compound  symmetry  case  theory  computed energy band gap [eV]  lab value
3C-SiC  -  -  PBE0  3.0  band gap 2.23 eV (3C, 298 K, indirect)
Cd1 Cl4 Hg1  P-4m2  -  GW (G₀W₀@PBEsol)  3.3  -
HfPtSn  F-43m  on the lattice of TiPtSn  PBE0  2.0  -
pyrochlore In2Ge2O7  -  -  GGA-PBE  1.1  In2Ge2O7 (C2/m): band gap 4.43 eV
HgZn2SSe2  Imm2  -  GGA-PBE  0.3  -
Pd4GeSn  P-6m2  -  PBE+rVV10L  0.0  -
Ga1 In1 S1 Se1  R3m  -  HSE06@PBE  1.3  -
Ag1 In1 Te2  P-421m  biaxial ε∥ = +3%, (100) plane  vdW-DF-cx  0.0  unstrained Ag1 In1 Te2 (I-42d): band gap 0.96 eV